Calculated properties

Measurements on KAuO2 (Pmmm) find a volume of 15.75 Å³/atom (diffraction).
Task: estimate the r2SCAN result for potassium aurate (KAuO2) (Cmce, #64).
Answer: V/N 16 Å³/atom

Task: estimate the r2SCAN result for Ir1 Ni1 Ta1 (P2_1/m, #11).
Answer: V/N 14 Å³/atom

Experiment gives Ag1 Bi1 P2 Se6 (R-3) a volume of 25.30 Å³/atom (293 K, diffraction).
Q: What does r2SCAN+rVV10 give for Ag1 Bi1 P2 Se6 (P-31c, #163)?
A: The V/N is 26 Å³/atom.

Task: estimate the r2SCAN+rVV10 result for Cu3 Na1 Te2 (R-3m, #166).
Answer: V/N 20 Å³/atom

Q: What does r2SCAN+D4 give for NO2Br (Pmmn)?
A: The V/N is 20 Å³/atom.

Task: estimate the r2SCAN+rVV10 result for ordered Mg0.25Hg0.75Se (P-43m, #215).
Answer: V/N 28 Å³/atom

Q: What does r2SCAN+rVV10 give for Sr2LaTaO6 (P21/c)?
A: The V/N is 15 Å³/atom.

Task: estimate the r2SCAN result for Li1 S2 Sb1 (C2/m, #12) (spin-restricted).
Answer: V/N 23 Å³/atom

Q: What does r2SCAN+rVV10 give for Br6 Cr2 Cs1 Rb1 (Cc, #9)?
A: The V/N is 31 Å³/atom.

Task: estimate the r2SCAN result for Ir1 Li1 Mg1 O6 Sc1 (R3, #146).
Answer: V/N 11 Å³/atom

Q: What does r2SCAN give for CsZr2Se6 (Immm)?
A: The V/N is 27 Å³/atom.

Q: What does r2SCAN+rVV10 give for ordered Rb0.5Li0.5I (I-42d, #122)?
A: The V/N is 38 Å³/atom.

Q: What does r2SCAN give for Ba1 Ge2 Mg4 (P4_2/mnm, #136)?
A: The V/N is 24 Å³/atom.

Task: estimate the r2SCAN result for Al2 Gd2 Mg1 (P4/mbm, #127).
Answer: V/N 25 Å³/atom

Task: estimate the r2SCAN+rVV10 result for Cl3 H4 N1 V1 (P-3, #147).
Answer: V/N 14 Å³/atom

Q: What does HSE06 give for cubic perovskite RbPbCl3 (Pm-3m)?
A: The V/N is 37 Å³/atom.

Q: What does PBE give for Be1 C1 Ti1 (P4/nmm, #129)?
A: The V/N is 9 Å³/atom.

Task: estimate the r2SCAN result for Al2 Tc1 (P-1, #2).
Answer: V/N 14 Å³/atom

In the lab, S4 Ta1 Tl3 (I-43m) shows a volume of 28.20 Å³/atom (diffraction).
Task: estimate the r2SCAN result for S4 Ta1 Tl3 (R3c, #161).
Answer: V/N 32 Å³/atom

Task: estimate the r2SCAN result for Bi4 Pb5 Pd1 (I-4, #82).
Answer: V/N 31 Å³/atom

Task: estimate the PBE result for RbBiSe2 (R-3m).
Answer: V/N 33 Å³/atom

Q: What does r2SCAN give for Fe4 H3 Ni3 (R3, #146)?
A: The V/N is 9 Å³/atom.

Task: estimate the PBE result for Ga1 Ge2 Ho3 Pd3 (P-62m, #189).
Answer: V/N 19 Å³/atom

Experiment gives Cs1 O8 P2 Sb1 (P-3) a volume of 15.50 Å³/atom (293 K, diffraction).
Q: What does HSE06 give for Cs1 O8 P2 Sb1 (P-3, #147)?
A: The V/N is 16 Å³/atom.

Q: What does r2SCAN give for TiCo3B2 (P6/mmm) (no spin)?
A: The V/N is 10 Å³/atom.

As measured, ZrC (Fm-3m) has a volume of 12.98 Å³/atom (298 K, diffraction).
Q: What does PBE give for zirconium monocarbide (ZrC) (P6_3/mmc, #194)?
A: The V/N is 14 Å³/atom.

Task: estimate the r2SCAN result for Li1 O4 Si1 Y1 (Pnma, #62).
Answer: V/N 12 Å³/atom

Task: estimate the r2SCAN result for B4 Li2 Ta1 (P6/mmm, #191).
Answer: V/N 11 Å³/atom

Q: What does r2SCAN give for Ga2 Pt3 Y1 (P6/mmm, #191)?
A: The V/N is 18 Å³/atom.

Experiment gives Al1 Cs2 F6 Na1 (R-3m) a volume of 16.42 Å³/atom (diffraction).
Q: What does r2SCAN0 give for Al1 Cs2 F6 Na1 (Fm-3m, #225)?
A: The V/N is 16 Å³/atom.

Task: estimate the r2SCAN result for Cs1 O2 Tl1 (R-3m, #166).
Answer: V/N 18 Å³/atom

Q: What does r2SCAN give for Al1 Mg2 Pd4 Sb1 (P4/mmm, #123)?
A: The V/N is 16 Å³/atom.